Simulation summary

Formula & Space group & System & Functional & Remark & Highest Γ-point phonon frequency [1/cm] & measured \\
\hline
Rb3SiTe3 & C2/m & - & PBEsol & without LO-TO splitting & 426 & - \\
CdHgSTe & P3m1 & +1% isotropic strain within the (112̄0) plane & PET-MAD-S 1.6 (machine-learned potential) & without LO-TO splitting & 233 & - \\
CuZnAlSe₃ & Cm & - & MACE-MPA-0 (machine-learned potential) & without LO-TO splitting & 375 & - \\
C₈H₅ClN₄ & P1̄ & P = 1.5 GPa & r2SCAN+D3(BJ) & without LO-TO splitting & 3220 & - \\
Rb₂SnClBr₅ & I4mm & - & PBEsol & without LO-TO splitting & 274 & - \\
Fe₃CoNi₁₂ & P4/mmm & - & PBEsol & without LO-TO splitting & 289 & - \\
cubic sodium tantalate & Pm3̄m & - & PBEsol & without LO-TO splitting & 588 & - \\
Sr2YScPd4Zn4 & C2/m & - & PET-OMat-S (machine-learned potential) & without LO-TO splitting & 199 & - \\
Ni₅AgSe & P4/mmm & - & PBEsol & without LO-TO splitting & 269 & - \\
MnRh₂Pd₆ & C2/m & - & SevenNet-0 (machine-learned potential) & not the ground state; without LO-TO splitting & 182 & - \\
Hg5Zn2Te7 & R-3m & - & PET-OMat-S (machine-learned potential) & without LO-TO splitting & 110 & - \\
MgAu₂Ga & Fm3̄m & - & PET-OMat-S (machine-learned potential) & without LO-TO splitting & 213 & - \\
Co5PbGe & P4/mmm & - & MACE-MPA-0 (machine-learned potential) & without LO-TO splitting & 270 & - \\
Ca₅Cd & C2/m & - & HSE06 & doubtful: it relaxed to a cell whose proportions differ from the given one's by over 8%; without LO-TO splitting & 162 & - \\
Ru4Cu & Immm & - & PET-OMat-S (machine-learned potential) & without LO-TO splitting & 237 & - \\
InGa3PSb3 & P3m1 & - & SevenNet-0 (machine-learned potential) & without LO-TO splitting & 317 & - \\
magnesium metagermanate & P2₁/m & - & rev-vdW-DF2 & without LO-TO splitting & 834 & MgGeO3 (R-3): highest zone-centre phonon = 722 cm⁻¹ (powder, Raman and infrared spectroscopy) \\
Na₂MgZrSeS₃ & Pm & - & PET-MAD-S 1.6 (machine-learned potential) & without LO-TO splitting & 324 & - \\
PtCu₃Al₆ & P3m1 & - & EAM (force field) & without LO-TO splitting & 323 & - \\
Zr2V2C3 & C2/m & - & PET-OMAD-S (machine-learned potential) & without LO-TO splitting & 683 & - \\
In7P3As3Sb & Imm2 & - & MACE-MPA-0 (machine-learned potential) & without LO-TO splitting & 302 & - \\
C₈H₃₂N₄O₁₆P₄ & I4̄ & - & rVV10 & without LO-TO splitting & 3248 & - \\
K₅HBr₄ & R3̄m & - & PET-MAD-S 1.6 (machine-learned potential) & without LO-TO splitting & 592 & - \\
Ir₃Ni₅ & Cmmm & - & MACE-MPA-0 (machine-learned potential) & without LO-TO splitting & 233 & - \\
Pb₃Cu₂Zn₂P₄ & P3̄m1 & - & PET-OMat-S (machine-learned potential) & without LO-TO splitting & 267 & - \\
VPb & P2₁3 & - & PET-OMat-S (machine-learned potential) & without LO-TO splitting & 196 & - \\
C₂H₂N₂S & Pnma & P = 2 GPa & r2SCAN+D3(BJ) & without LO-TO splitting & 3480 & - \\
YAu₂Cu₃O₆ & C2/m & - & MACE-MPA-0 (machine-learned potential) & without LO-TO splitting & 658 & - \\
Mg₄Ta₂O₉ & P321 & - & SevenNet-l3i5 (machine-learned potential) & without LO-TO splitting & 798 & Mg4Ta2O9 (P-3c1): highest zone-centre phonon = 823 cm⁻¹ (powder, 84 K, Raman scattering) \\
Lu₅Se₄P & I4/mmm & - & SevenNet-l3i5 (machine-learned potential) & without LO-TO splitting & 332 & - \\
V2Al & I4/mmm & - & PET-OMat-S (machine-learned potential) & without LO-TO splitting & 343 & - \\
Ba4AsCl5 & Immm & - & MACE-MPA-0 (machine-learned potential) & without LO-TO splitting & 178 & - \\